C14H20O6 (P-1): theory against experiment

Volume: calculated: r2SCAN+rVV10 8.79 Å³/atom | expt.: 9.40 Å³/atom (294 K, diffraction)